DFT results

Cs$_2$N$_3$Br (#127); PET-MAD-S 1.6 (machine-learned potential); formation energy: -0.88 eV per atom
Cu$_2$HfSe$_3$ (#12); DFT (r2SCAN); hole mass (harmonic mean over directions): 0.509 m_e
Ni$_2$CuIn (#139), (100) slab, film 5.8 angstroms in thickness; SevenNet-0 (machine-learned potential); surface energy: 1.33 J/m²
Pd$_3$AgSe$_6$ (#146), bromine atom occupying a selenium lattice site (BrSe) (site 1 of 2), site fraction 1/24; DFT (r2SCAN) (remark: doubtful); substitution energy: -0.30 eV
TiPtNiZn (#119); SevenNet-0 (machine-learned potential) (remark: doubtful: it relaxed to a cell whose proportions differ from the given one's by over 8%); elastic constant C44: 38.74 GPa; Poisson's ratio (Hill average): 0.428
ordered AuAsSe$_{0.5}$S$_{0.5}$ (#7); rev-vdW-DF2; formation energy: -0.08 eV per atom
chalcopyrite cadmium silicon diarsenide, molybdenum atom occupying a cadmium lattice site (MoCd), Mo doping level: 25%; hybrid DFT (HSE06); calculated widest gap near the Fermi level: 0.607 eV; calculated gap between filled and empty levels: 0.607 eV; vs measured: undoped CdSiAs2 (chalcopyrite, I-42d): band gap 1.6 eV (298 K)
SiGeC4N8 (P-43m); MS0 (remark: doubtful: the cell and its end members may not have kept one structure); energy of mixing from SiC2N4 and GeC2N4 in the Pn-3m structure: 0.758 meV/atom
HfZr3VN5 (I4mm), neutral Zr vacancy (site 2 of 3), 50-atom cell; hybrid DFT (HSE06) (remark: not the ground state); net spin moment of the cell: 12.88 μB; largest spin moment on one atom: 2.136 μB
Nb$_4$Ir$_5$Zn (#123), (101) slab, film 8.5 angstroms in thickness; hybrid DFT (HSE06); calculated band gap: 0.00 eV
Ca$_2$Cu$_2$Ga (#71); DFT-PBEsol; formation energy: -0.28 eV per atom
CoPt$_3$ (#139), zinc atom occupying a cobalt lattice site (ZnCo), site fraction 1/8; vdW-DF2; density of states within about 0.4 eV of the Fermi level: 1.279 states/eV per atom; spin polarisation near the Fermi level: -24.84 %; net spin moment of the cell: 18.01 μB; largest spin moment on one atom: 1.823 μB
AuCu$_2$GeTe$_4$ (#121), bromine atom occupying a tellurium lattice site (BrTe), site fraction 1/16; DFT (r2SCAN); lattice constant a: 6.079 Å; lattice constant c: 11.93 Å; mean distance from the doped site to its 4 nearest neighbours: 2.831 Å; change in volume per atom: 0.508 %
Nb$_2$O$_5$ (diniobium pentoxide) (#12); MACE-MPA-0 (machine-learned potential); shear modulus (Hill average): 25.76 GPa; Young's modulus (Hill average): 68.39 GPa; Poisson's ratio (Hill average): 0.327; longitudinal speed of sound in a polycrystal: 5.531 km/s; transverse speed of sound in a polycrystal: 2.802 km/s; elastic Debye temperature: 349.1 K; vs measured: Nb2O5 (P2/m): shear modulus 58.5 GPa (polycrystal, 295 K, sonic resonance), Poisson's ratio 0.32 (polycrystal, 295 K, sonic resonance); Nb2O5 (phase not stated): Young's modulus 150 GPa (ceramic, 293 K, hot pressed, approximate value)
ε-indium(II) selenide, iron atom occupying a selenium lattice site (FeSe) (site 1 of 2), site fraction 1/16; EV93; net spin moment of the cell: 2.004 μB; largest spin moment on one atom: 2.700 μB
Pt$_2$Pd$_4$B (#70), indium atom occupying a palladium lattice site (InPd), site fraction 1/16; BEEF-vdW; density of states within about 0.4 eV of the Fermi level: 0.735 states/eV per atom
VWMoMn (#216), niobium atom occupying a vanadium lattice site ($\mathrm{Nb_{V}}$), site fraction 1/8; hybrid DFT (HSE06); calculated gap between filled and empty levels: 0.095 eV
Ag4SiGeS6 (Cm); DFT (r2SCAN); calculated band gap: 1.19 eV
InSb$_2$Se, neutral selenium-on-indium antisite (SeIn) in a sheet, 36-site supercell; hybrid DFT (HSE06) (remark: doubtful); work function: 5.56 eV
Ni$_2$SnAs (#59); r2SCAN+rVV10; formation energy: -0.31 eV per atom
CrCo3 (I4/mmm); DFT-PBEsol (remark: doubtful); magnetic moment: 0.39 μB per atom
IrBi2 (C2/m), (0 0 1) face, 5.8 Å thick; DFT (r2SCAN) (remark: doubtful: the cells may differ in a second way, such as a distortion that only some of them made, so their differences needn't come from the stated change); work function: 4.21 eV
Y$_6$BiSe$_5$ (#12), (010) slab, film 18.4 angstroms in thickness; DFT-PBEsol; density of states within about 0.2 eV of the Fermi level: 0.460 states/eV per atom
CuSO$_3$ (#12); HISS; calculated gap between filled and empty levels: 3.656 eV; largest spin moment on one atom: 0.768 μB